Simulation summary

Within HSE06 hybrid DFT, beta-HfNCl is found to have a volume of 18.9 Å³ per atom.
the hafnium tin selenide HfSnSe$_4$ (C2/m) was studied in DFT (PBEsol) (remark: doubtful: it includes the strain energy of another functional's geometry), where its formation energy equals -0.79 eV per atom.
intermetallic BaRhCu$_2$ (R3m) was studied in r2SCAN meta-GGA (remark: doubtful: two programs disagree under PBEsol), where its lattice constant c equals 16.20 Å.
intermetallic Ni$_2$CuAl (Pmmm) was studied in DFT (PBEsol), where its formation energy equals -0.37 eV per atom. When Ni2CuAl (alloy, Pm-3m) is measured, the formation enthalpy is -155.6 kJ/mol (high-temperature direct reaction calorimetry).
Within OFR2, the titanium tin selenide TiSnSe$_4$ (C2/m) is found to have a density of states within about 0.2 eV of the Fermi level of 0.360 states/eV per atom.
Within DD-r2SCANH, the gallium aluminum nitride Ga$_2$AlN$_3$ (P3m1) (uniaxially strained by +3% along [0001], zero transverse strain) is found to have a calculated band gap of 3.77 eV. Experimentally, Ga2AlN3 (alloy, P63mc) has a band gap of 4.09 eV (film, photoluminescence peak).
Within MACE-MPA-0 (machine-learned potential), intermetallic NbNi$_3$Al$_4$ (Pm) is found to have a shear modulus (Hill average) of 63.16 GPa, a Young's modulus (Hill average) of 166.2 GPa, a Poisson's ratio (Hill average) of 0.316, a longitudinal speed of sound in a polycrystal of 6.374 km/s, a transverse speed of sound in a polycrystal of 3.309 km/s and an elastic Debye temperature of 462.4 K.
Within r2SCAN meta-GGA, Cd2Mg5Te7 (R3m) is found to have a volume of 34.2 Å³ per atom.
Within r2SCAN meta-GGA, the silver tin fluoride AgSnF$_6$ (P$\bar{1}$) (under biaxial strain of -1.5% in the (001) plane) is found to have a density of states within about 0.2 eV of the Fermi level of 0.612 states/eV per atom, an energy relative to the unstrained cell of 0.516 meV/atom and a mean in-plane stress, positive in tension of -0.391 GPa.
Within r2SCAN meta-GGA, ordered Mg$_{0.25}$Hg$_{0.75}$Se (P$\bar{4}$3m) (remark: doubtful: the gap is so narrow that the bands may be inverted) is found to have a mean electron effective mass of 0.03 electron masses.
Within DFT (PBEsol), the yttrium scandium gallium nitride YSc$_2$GaN$_4$ (Pmmm) (remark: doubtful) is found to have a mean electron effective mass of 0.22 electron masses.
the calcium tin oxide Ca$_2$SnO$_4$ (Pbam) (under biaxial strain of -3% in the (001) plane) was studied in PET-MAD-S 1.6 (machine-learned potential), where its lowest optical phonon at the zone centre (negative if imaginary) equals 112.5 cm⁻¹.